DFT results

When K₃Nb₂S₁₁ (C2/c) is calculated with PBEsol, the a is 35.28 Å, the unit cell dimension b is 7.863 Å, the cell parameter along the c axis is 12.10 Å, the volumetric mass density is 2.636 g/cc, the mean distance to the closest neighbouring atom is 2.333 Å and the angle between the a and c axes of the conventional cell is 100.2 degrees. In experiments on it, a = 35.634, b = 7.845, c = 12.15 Å (single crystal, 200 K, single-crystal X-ray diffraction, on the paper's own axes).